Simulation summary

r2SCAN gives sulfur incorporated on the nitrogen sublattice (site 2 of 2) in ScAl₅N₆ (C2/m) (substitution level 1/18) a unit-cell parameter a of 5.148 Å, a length of lattice vector b of 8.875 Å, a c-axis length of 5.125 Å, an average nearest-neighbor distance at the 6-coordinate dopant site of 2.275 Å and a relative change in mean atomic volume of 4.255 %. PBEsol predicts that a neutral vacancy on the calcium sublattice in γ-CaSO₄ (P6₂22) (pure-element reservoirs, 36-atom supercell) has a formation energy of 11.25 eV. AM05 gives a (11-20) film of SrGaAl (about 11 Å thick, with Sn for the outermost Al) an electronic DOS in a window of about ±0.2 eV centered on the Fermi energy of 0.632 states/eV per atom. WC gives the (010) surface of ordered Ga₀.₅Al₀.₅Sb (Cm) (11.2 Å thick) (remark: doubtful: it includes the strain energy of another functional's geometry) a surface energy σ of 0.48 J m⁻². HSE06@PBE gives ordered LiBr₀.₅Cl₀.₅ (Imma) a calculated largest gap near E_F of 6.500 eV and a calculated gap between the highest occupied and lowest unoccupied levels of 6.500 eV. HSE06@PBE predicts that the (001) surface of monoclinic ZnWO₄ (10.0 Å thick) has a calculated energy gap of 5.07 eV. r2SCAN+rVV10 gives Ti₂Sn₂MoSe₁₀ (C2) a volume per atom of 23.7 Å³ per atom. PBE predicts that the (100) surface of LaIrSi₃ (I4mm) (4.3 Å thick) has a mean distance to the closest neighbouring atom of 2.546 Å, a film thickness measured between the outermost atomic centers of 2.391 Å and a minimum interatomic distance of 2.395 Å. r2SCAN+rVV10 gives arsenic incorporated on the sulfur sublattice (site 1 of 2) in SnSTe (P3m1) (substitution level 1/8) (remark: doubtful: it includes the strain energy of another functional's geometry) an energy of substitution of 1.36 eV. PBEsol predicts that the (001) surface of B20 AlPt (4.9 Å thick) has a surface energy σ of 1.63 J m⁻². PBEsol predicts that the (110) surface of zinc-blende InSb (F4̄3m) (11.5 Å thick) has an IP of 4.53 eV. As measured, the (110) surface of InSb (F-43m) has an ionisation energy of 4.77 eV (single crystal, (110) face, photoelectric threshold). LDA gives arsenic incorporated on the sulfur sublattice (site 1 of 3) in ZnS (R3m) (substitution level 1/12) a unit-cell parameter a of 3.732 Å, a c-axis length of 27.89 Å, an average nearest-neighbor distance at the 4-coordinate dopant site of 2.358 Å and a relative change in mean atomic volume of 1.113 %. PBEsol predicts that the (010) surface of GeSi5 (Imm2) (11.6 Å film, hydrogen-capped) has a γ (relative to bulk and molecular H₂) of 0.182 J m⁻². revPBE predicts that the (100) surface of TiO2-II (Pbcn) (6.9 Å film) (remark: doubtful: it includes the strain energy of another functional's geometry) has a surface energy σ of 0.89 J m⁻². Experimentally, TiO2 (rutile, P42/mnm) has a mean surface energy of 2.2 J/m² (calorimetry). PET-OMat-S (machine-learned potential) predicts that HfTi2N3 (I4/mmm) has an arithmetic mean of the Voigt and Reuss shear moduli of 147.5 GPa, a Young's modulus (Voigt–Reuss–Hill average) of 371.4 GPa, an elastic stiffness constant C11 of 464.6 GPa, an elastic stiffness constant C12 of 198.4 GPa, an elastic stiffness constant C13 of 125.4 GPa and an elastic stiffness constant C33 of 488.9 GPa. MACE-MPA-0 (machine-learned potential) predicts that a neutral vacancy on the zinc sublattice (site 1 of 3) in Cd₃Zn₃S₅Se (P3m1) (pure-element reservoirs, 36-atom supercell) has a formation energy of 3.24 eV. HSE06@PBE predicts that a free-standing 2D crystal of Hf₂SnSO₅ has a calculated energy gap of 2.38 eV. PBE gives a neutral vacancy on the oxygen sublattice in CaO (I4/mmm) (32-atom supercell at +3% (001) epitaxial strain) a mean outward relaxation of the nearest neighbours around the defect of 0.064 Å and a largest displacement of a host atom of 0.077 Å. HSE06 gives a free-standing 2D crystal of GaS (R3̄m) (1 monolayer) a calculated E_g (direct) of 3.618 eV. In experiments on GaS (3-layer polytype, R-3m), the band gap is 2.55 eV (film, room-temperature photoluminescence). PBE predicts that a free-standing 2D crystal of In₂GaSe₂S has a calculated energy gap of 1.52 eV. PET-OMat-S+D3(BJ) (machine-learned potential) predicts that the (100) surface of α-LiSiNO (5.2 Å thick) has a surface energy σ of 1.75 J m⁻². PBEsol gives tin incorporated on the molybdenum sublattice (site 1 of 2) in MoN (P6₃/mmc) (substitution level 1/16) an electronic DOS in a window of about ±0.4 eV centered on the Fermi energy of 0.401 states/eV per atom. PBE predicts that a neutral titanium-on-barium antisite in tetragonal BaTiO₃ (P4mm) (supercell of 40 atoms) (remark: doubtful: the moment doesn't fit the electron count, so bands are partly filled on this k-mesh) has a total spin moment per cell of 1.106 μB and a highest spin magnetic moment among all atomic sites of 0.560 μB. PBE predicts that Ru2PAs (Pmc21) has a unit-cell parameter a of 3.208 Å, a length of lattice vector b of 6.472 Å, a c-axis length of 5.675 Å, a mass density of 8.684 g/cm3, a mean distance to the closest neighbouring atom of 2.325 Å and a minimum interatomic distance of 2.258 Å. r2SCAN gives the (100) surface of LaPd₂Sb₂ (P4/nmm) (7.0 Å thick) a work function Φ of 4.14 eV. PBEsol predicts that ordered MgZnSn₀.₅Si₀.₅O₄ (Imm2) has a ΔE_f of -2.14 eV per atom. HSE06@PBE predicts that Zn2SSe (P-4m2) has a calculated largest gap near E_F of 2.752 eV and a calculated gap between the highest occupied and lowest unoccupied levels of 2.752 eV. HSE06@PBE predicts that the (112̄0) surface of ordered Ge₀.₂₅Si₀.₇₅ (R3m) (hydrogen-terminated film, 7.8 Å thick) has an IP of 5.02 eV. PBE0@PBE gives the (100) surface of In2Ga3P5 (Imm2) (8.0 Å film) an electron affinity χ of 3.38 eV. HSE06@PBE gives a sheet of ZrPCl (P3m1) (1 layer) a calculated energy gap of 2.89 eV. PET-OMAD-S (machine-learned potential) gives a neutral vacancy on the indium sublattice (4-fold site) in CuIn₅Se₈ (F4̄3m) (pure-element reservoirs, 28-atom supercell) a formation energy of 2.89 eV. HSE06 gives ordered Cd₀.₅Zn₀.₅Te (P3m1) a calculated largest gap near E_F of 1.706 eV and a calculated gap between the highest occupied and lowest unoccupied levels of 1.706 eV.